Computed values

triclinic Fr₄CuSi₂O₇ (space group P1̄)
functional: DFT (r2SCAN)
distance to the next valence band of its spin: 0.76 eV

tetragonal Ba₂Pt₄GaSn₃ (space group P4̄m2)
functional: DFT (r2SCAN)
mean Bader charge (Ba): 1.31 e
mean Bader charge (Pt): -1.17 e
mean Bader charge (Ga): 0.43 e
mean Bader charge (Sn): 0.55 e

tetragonal Mg₃Pt₁₂Bi (space group P4/mmm)
functional: DFT (r2SCAN)
mean Bader charge (Mg): 1.66 e
mean Bader charge (Pt): -0.50 e
mean Bader charge (Bi): 1.06 e

hexagonal GdYAl₆ (space group P6̄m2)
functional: DFT (r2SCAN)
nearest neighbours (Al–Al): 2.73 Å
nearest neighbours (Y–Al): 3.08 Å
nearest neighbours (Gd–Al): 3.09 Å

hexagonal TaMnB (space group P6̄2m)
functional: DFT (r2SCAN)
volume: 10.9 Å³/atom

orthorhombic MnFeAl₂ (space group Pmmm)
functional: DFT (r2SCAN)
formation energy: -0.26 eV/atom

rhombohedral Y₃Rh₂ (space group R3̄)
functional: DFT (r2SCAN)
mean Bader charge (Y): 1.46 e
mean Bader charge (Rh): -2.19 e

Ba3O2(AsO4) (space group Cmc21)
functional: DFT (r2SCAN)
hole mass (along c): 1.6 m_e

tetragonal Ba₂Ir₃InSn₄ (space group P4̄m2)
functional: DFT (r2SCAN)
interband ε2 (3 eV): 8.4
interband ε2 (5 eV): 6.9

orthorhombic BaNi₂P₂ (space group Fddd)
functional: hybrid DFT (HSE06)
calculated band gap: 0.00 eV
observed: BaNi2P2 (I4/mmm): band gap 0 eV (a metal, no gap)

hexagonal ZrCoSn (space group P6̄2m)
functional: DFT (r2SCAN)
Neel temperature: 357 K
mean field temperature: 525 K
Curie Weiss temperature: -216 K
magnon bandwidth: 500 meV
fastest magnon speed: 95 km/s

CsAlVF6 (space group Imma)
functional: r²SCAN+U
nearest neighbours (Al–F): 1.79 Å
nearest neighbours (V–F): 2.06 Å
nearest neighbours (Cs–F): 2.99 Å

hexagonal CaPdAl (space group P6̄2m)
functional: DFT (r2SCAN)
formation energy: -0.70 eV/atom

orthorhombic NiRuIr (space group Ama2)
functional: DFT (r2SCAN)
states at Fermi level with spin-orbit coupling: 1.21 per eV per atom
cohesive energy with spin-orbit coupling: 5.66 eV/atom

orthorhombic cesium lead tribromide
functional: r²SCAN+rVV10 shifted to the HSE06 gap
onset of direct absorption at 1 per μm: 3.86 eV
calculated onset above band gap: 0.15 eV
onset of direct absorption at 10 per μm: 4.62 eV
direct absorption at 589 nm: 0.00 per μm
efficiency of an ideal solar cell 0.5 μm thick by direct absorption: 0.1 %

triclinic CsLaGe₂Br₈ (space group P1̄)
functional: r²SCAN+rVV10 shifted to the HSE06 gap
refractive index at long wavelengths: 1.96
electronic permittivity: 3.85
refractive index at 589 nm: 2.04
birefringence at long wavelengths: 0.155
birefringence at 589 nm: 0.196
Abbe number: 16